GaRuNbO6 (P-1) by DFT (r2SCAN) => ΔH_f -2.1 eV atom⁻¹
In3NbS6 (Imm2, orthorhombic) by r2SCAN+rVV10 => theoretical density 4.70 g/cc, E_compound − E_competing phases 16 meV/atom, E_coh 4.22 eV atom⁻¹, total DOS at the Fermi energy 0.04 per eV per atom
Cu2Zr2O5 (P-1, triclinic) by DFT (r2SCAN) => atomic volume 12 Å^3/atom
FeSiO4 (C2/c, monoclinic) by r2SCAN+U => ΔH_f -2.0 eV atom⁻¹
epsilon-InSe by r2SCAN+rVV10 => B_0 28 GPa; vs expt.: InSe (3-layer polytype, R3m): bulk modulus 24 GPa (single crystal, single-crystal X-ray diffraction under pressure)
Cd3IrO6 (Ia-3, cubic) by hybrid DFT (HSE06) => calculated direct band gap 1.38 eV
Sr27Se20S6 (Fm-3m, cubic) by r2SCANh => calculated direct band gap 0.73 eV, theoretical density 4.23 g/cc, E_compound − E_competing phases 14 meV/atom
LiSc2S3 (P-3m1, trigonal) by DFT (r2SCAN) => atomic volume 18 Å^3/atom
CuTi2SbO6 (Amm2) by r2SCAN+rVV10 => calculated E_gap 0.0 eV
Ag2AlBO4 (P21/c, monoclinic) by DFT (r2SCAN) => ΔH_f -1.9 eV atom⁻¹
LaTaCuSi (Cmcm, orthorhombic) by DFT (r2SCAN) => theoretical density 8.38 g/cc, E_compound − E_competing phases 48 meV/atom, E_coh 5.59 eV atom⁻¹, total DOS at the Fermi energy 0.52 per eV per atom
ScB4 (P4/mbm, tetragonal) by DFT (r2SCAN) => shear modulus of elasticity 106 GPa, elastic modulus 266 GPa